Computed values

* N6Ta5 (P6_3/mcm, hexagonal), compare: mixture: BEEF-vdW against the same mixture relaxed again reaction energy for formation from competing phases with the BEEF-vdW functional 11 meV atom⁻¹
* ordered Hg0.2Cd0.8Te (R3m, rhombohedral): GW (G0W0 from r2SCAN) theoretical band-gap energy 1.11 eV [expt.: Hg0.2Cd0.8Te (alloy, F-43m): band gap 1.05 eV (300 K, optical transmission)]